Computed values

Task: estimate the PBE+D3(BJ) result for orthorhombic NbMo3S8 in Pmm2.
Answer: length of lattice vector a 3.190 Å, b-axis length 11.91 Å and lattice constant c 5.528 Å

Q: What does rev-vdW-DF2 give for the (11-20) surface of MnHgSeTe in P3m1 (8.8 Å film) (remark: not the ground state)?
A: The E_vac − E_VBM is 4.92 eV.

Task: estimate the DFT-PBEsol result for tetragonal ordered Si0.5Ge2.5N4 in I-4 (remark: doubtful).
Answer: hole effective mass m_h* harmonically averaged over directions 1.408 mₑ

Q: What does DFT-PBEsol give for orthorhombic La4S3OTe2 in C222?
A: The atomic volume is 27.5 Å³/atom.

Task: estimate the DFT-PBE result for the (110) surface of HfTiSi2 in P21/m (9.0 Å film).
Answer: surface energy σ 2.07 J m-2

Q: What does revPBE give for cubic Co in Fm-3m?
A: The density of electronic states g(E) within roughly 0.4 eV on either side of the Fermi level is 1.078 states/eV per atom, the degree of spin polarisation around E_F is -71.97 % and the max. atomic spin moment m_s is 1.707 μB.
Experimentally, Co (cubic close-packed (fcc), nanocrystalline, Fm-3m) has an ordered moment of 1.8 μB (film, 21.6 nm, for Co, 300 K, SQUID magnetometry).

Q: What does DFT (LDA) give for tetragonal ScIrSi3 in I4mm?
A: The calculated bandgap energy is 0.00 eV.

Q: What does DFT-PBE give for the (11-20) trigonal ordered Ga0.5Al0.5N surface in P3m1 (9.5 Å film)?
A: The electron affinity χ is 3.58 eV.

Task: estimate the DFT (LDA) result for the (010) surface of YVSi2 in Pmc21 (5.4 Å film).
Answer: work function φ 3.16 eV

Q: What does SCC-DFTB (tight binding) give for the (100) surface of Ag in C2/m (10.3 Å film)?
A: The density of electronic states g(E) within roughly 0.2 eV on either side of the Fermi level is 0.330 states/eV per atom.

Q: What does MACE-MPA-0 (machine-learned potential) give for the (100) orthorhombic Mg2Hg surface in Pnma (12.2 Å film)?
A: The surface energy σ is 0.60 J m-2.

Q: What does LAK give for the (111) cubic Ag2O surface (11.1 Å film)?
A: The E_vac − E_VBM is 5.25 eV.

Q: What does DFT-PBE give for the (010) monoclinic Al4P2AsSb surface in Cm (4.1 Å film)?
A: The E_vac − E_VBM is 5.66 eV.

Task: estimate the DFT-PBE result for the (11-20) surface of Ga4AlSb5 in R3m (8.7 Å film).
Answer: calculated minimum vertical band gap 1.016 eV
In experiments on Al0.2Ga0.8Sb (alloy, F-43m), the band gap is 0.94 eV (300 K, cast ingot, p-type 8.6e17 to 2.8e18 cm-3, optical).

Q: What does DFT-PBEsol give for a neutral tellurium antisite on the arsenic site in a sheet of As2Te3 (30-atom cell) (remark: doubtful: it relaxed to a cell whose proportions differ from the given one's by over 8%)?
A: The total spin magnetic moment of the cell is 1 μB and the max. atomic spin moment m_s is 0.169 μB.

Task: estimate the DFT (LDA) result for an ultrathin sheet of 3R-MoS2 in R3m (2 layers).
Answer: calculated bandgap energy 1.11 eV

Q: What does rev-vdW-DF2 give for Ge4Se3S in R3m?
A: The E_f is -0.35 eV/atom.

Q: What does DFT-HSE06 give for orthorhombic La2HfTiO7 in Imma (remark: doubtful: it includes the strain energy of another functional's geometry)?
A: The enthalpy of mixing ΔH_mix from the Fd-3m end members La2Hf2O7 and La2Ti2O7 is 2.627 meV per atom.

Task: estimate the HSE06@PBE result for an ultrathin sheet of monoclinic ordered WS0.25Se1.75 in Cm (1 layer) (remark: doubtful).
Answer: electron affinity χ 3.15 eV

Task: estimate the DFT-PBEsol result for Sn substituting for Ti in corundum-type Ti2O3 in R-3c (25% Sn) (remark: doubtful).
Answer: density of electronic states g(E) within roughly 0.4 eV on either side of the Fermi level 0.683 states/eV per atom

Q: What does DFT (LDA) give for an ultrathin sheet of trigonal ScGe2SbS5 in P3m1 (1 layer) (remark: doubtful)?
A: The E_vac − E_VBM is 6.59 eV.

Task: estimate the DFT-PBEsol result for the (110) surface of Nb2Mo3 in I4/mmm (6.7 Å film).
Answer: density of electronic states g(E) within roughly 0.2 eV on either side of the Fermi level 1.089 states/eV per atom

Task: estimate the DFT-PBE result for the (110) tetragonal YScInN3 surface in I4mm (7.1 Å film).
Answer: electron affinity χ 2.99 eV

Q: What does HSE06@PBE give for the (11-20) surface of CdHgS2 in R3m (4.1 Å film)?
A: The E_vac − E_VBM is 6.32 eV.